Calculated properties

DFT-r2SCAN gives tetragonal Nb3Te2 (001) in I4/mmm a workfunction of 3.9 eV.
DFT-HSE06 gives half-Heusler ThNiSn a calculated VBM–CBM gap of 0.6 eV.
Boltzmann equation in PET-MAD, on a structure that the potential relaxed and DFT didn't predicts that Sc2O3 in Ia-3 (temperature: 300) has an orientationally averaged κph at T = 300 K from the BTE with MLIP force constants of 12.63 W/(m·K), a largest eigenvalue of the κl tensor at 300 K (MLIP + BTE) of 12.63 W/(m·K), a lattice thermal conductivity along the least conductive direction at 300 K (BTE, machine-learned potential) of 12.63 W/(m·K), an anisotropy factor κ_lat(max)/κ_lat(min) at T = 300 K from the BTE with MLIP force constants of 1.00, an orientation-averaged phonon thermal conductivity at 300 K excluding phonon-isotope scattering (BTE with MLIP force constants) of 12.63 W/(m·K) and a MLIP-BTE average phonon linewidth normalized by frequency at 300 K of 1.30 %. When it is measured, the thermal conductivity is 18 W/(m K) (295 K).
DFT-r2SCAN gives monoclinic Ag2ZnGeTeS3 in Cm a bulk modulus K of 58 GPa.
DFT-r2SCAN gives the (31-2) surface of Sc2Hf3N4 in C2/m a workfunction of 2.8 eV.
r2SCAN+rVV10 predicts that rhombohedral Ho3ScO6 in R-3 has a ΔHf of -4.0 eV atom⁻¹.
DFT-r2SCAN predicts that BaV3O8 in P21/m has a bulk modulus K of 73 GPa.
r2SCAN+rVV10 gives tetragonal Th3Ge2 in P4/mbm a volume of 26 Å³ per atom. Measurements on it find a volume of 26.51 Å³/atom (diffraction).
DFT-r2SCAN predicts that rhombohedral Ca2Al3Ge in R-3m has a total magnetic moment per atom of 0.0 μB per atom.
r2SCAN+rVV10 predicts that tetragonal Li2InAlSe4 in I-4 has a theoretical density of 4.02 g/cm3, an energy relative to competing phases of -1 meV atom⁻¹ and a cohesion energy of 3.69 eV atom⁻¹.
G0W0@PBEsol predicts that Mn3GaN in Pm-3m has an inelastic lifetime τ of 2 eV electrons from PBEsol-based G0W0 of 2.4 fs, an electron inelastic mean free path at 2 eV (G0W0 on top of PBEsol) of 0.5 nm, an electron inelastic mean free path at 5 eV (G0W0 on top of PBEsol) of 0.6 nm, a τh at 2 eV (G₀W₀, PBEsol starting point) of 2.5 fs, a hot-hole inelastic scattering length at 2 eV by G0W0 starting from PBEsol of 0.5 nm and a λ_maj/λ_min for 2 eV electrons (G0W0/PBEsol) of 1.51.
Meep, on r2SCAN+rVV10 predicts that tetragonal ScZr2In in I4/mmm has a wire-grid polarizer extinction ratio at 248 nm of 22.8 dB and a transmittance of the wire-grid polariser at a wavelength of 248 nm of 44 %.
strained cells' levels (r2SCAN, without spin-orbit coupling) gives orthorhombic CdGaSbS in Pmn2_1 (temperature: 600, bands: hse06, carriers: holes, doping: 19) a hole deformation potential of 3.1 eV.
r2SCAN+rVV10 gives the (010) surface of SnTe5 in P2/m a surface energy of 0.4 J/m².
Boltzmann equation in r2SCAN, with Ag's mass set to 197 predicts that tetragonal GdAgTe2 in P-42_1m (temperature: 300, grain: 20, mass of: Ag, mass: 197.0) (remark: without scattering by spins) has a b-axis lattice thermal conductivity at 300 K (BTE, r2SCAN) with the atomic mass of one element changed of 0.78 W/(m·K), a κL along c at 300 K (r2SCAN BTE, mass of one atomic species changed) of 0.72 W/(m·K) and a mean LTC at 300 K and 20 nm grain size from BTE calculations with the r2SCAN meta-GGA after changing one element's atomic mass of 0.46 W/(m·K).
r2SCANh gives chalcopyrite ZnSiAs2 in I-42d a calculated minimum vertical gap between the valence and conduction bands of 1.86 eV, a calculated band gap including spin-orbit coupling of 1.80 eV, a theoretical density of 4.72 g/cm3 and an energy relative to competing phases of -109 meV atom⁻¹. As measured, it has a smallest direct gap of 2.12 eV (chalcopyrite, 300 K, A transition, pseudodirect material), a band gap of 1.74 eV (chalcopyrite, 298 K, pseudodirect) and a density of 4.7 g/cm³ (chalcopyrite).
r2SCAN+rVV10 predicts that HgIn2GeAs4 in I-42m has a total magnetic moment per atom of 0.0 μB per atom.
r2SCAN+rVV10 predicts that Ba2PbCeO6 in R-3 has a calculated VBM–CBM gap of 2.5 eV.
DFT-HSE06 predicts that monoclinic TbMoO4F in P2_1/c (remark: 4f levels left out) has a calculated minimum vertical gap between the valence and conduction bands of 5.56 eV and a calculated band gap including spin-orbit coupling of 5.43 eV.
HSE06+D3 predicts that WS2 in P63/mmc has a total magnetic moment per atom of 0.0 μB per atom.
DFT-r2SCAN gives trigonal Zr5Te6 (10-10) in P-3m1 a surface energy of 0.7 J/m².
DFT-r2SCAN gives triclinic Sc4Ti3O12 in P-1 a calculated VBM–CBM gap of 3.2 eV.
DFT-HSE06 gives monoclinic TlTeI3 in P2_1/c a calculated VBM–CBM gap of 1.8 eV.
DFT-r2SCAN gives rhombohedral Na2Sn(BO3)2 in R-3 a total magnetic moment per atom of 0.0 μB per atom.
Boltzmann equation in r2SCAN, with Hf's mass set to 47.9 gives OII-hafnium(IV) oxide (temperature: 300, mass of: Hf, mass: 47.9) a relative coherence contribution to the lattice thermal conductivity at 300 K (BTE, r2SCAN, one element's mass changed) of 9.00 %, a relative weight of four-phonon processes in the scattering of heat-conducting phonons at 300 K after changing the mass of one atomic species (r2SCAN Boltzmann transport) of 10.0 %, a phonon MFP at 50% κL accumulation at 300 K from the r2SCAN BTE with the atomic mass of one element modified of 7.7 nm, a κL along a at 300 K (BTE, r2SCAN, one element's mass modified) of 8.97 W/(m·K), a b-axis lattice thermal conductivity at 300 K (BTE, r2SCAN) with the atomic mass of one element changed of 9.12 W/(m·K) and a κL along c at 300 K (r2SCAN BTE, mass of one atomic species changed) of 7.27 W/(m·K).
DFT-r2SCAN predicts that tetragonal MnCo7 in I4/mmm has a total magnetic moment per atom of 2.1 μB per atom.
HSE06+D3 gives trigonal Sm2O2Se in P-3m1 a theoretical density of 7.62 g/cm3 and an energy relative to competing phases of -122 meV atom⁻¹.
r2SCAN+rVV10 gives La2PtO4 in Cmce a ΔHf of -2.9 eV atom⁻¹.
DFT-r2SCAN gives tetragonal NdTeF in P4/nmm a volume of 22 Å³ per atom.
DFT-r2SCAN predicts that tetragonal ScTcSn4 in I4/mcm has a total magnetic moment per atom of 0.0 μB per atom.
DFT-r2SCAN predicts that orthorhombic Ba3ReN4 in Pmn2_1 has a theoretical density of 6.00 g/cm3, an energy relative to competing phases of 100 meV atom⁻¹, a cohesion energy of 4.97 eV atom⁻¹ and a density of states at the Fermi level of 0.10 per eV per atom.
DFT-r2SCAN predicts that chalcopyrite magnesium silicon arsenide in I-42d has a κL along a at 300 K (BTE, r2SCAN) of 21.06 W/(m·K), a lattice thermal conductivity along the b axis at 300 K (BTE, r2SCAN) of 21.06 W/(m·K), a κL along c at 300 K (r2SCAN-BTE) of 21.37 W/(m·K), a phonon mean-free-path at a normalised accumulated thermal conductivity of 0.5 at 300 K (Peierls–Boltzmann equation, r²SCAN) of 233.7 nm, a κL (avg., isotopically pure, 300 K, r2SCAN-BTE) of 21.40 W/(m·K) and a r2SCAN BTE 4ph share of heat-carrying phonon scattering at T = 300 K of 10.0 %.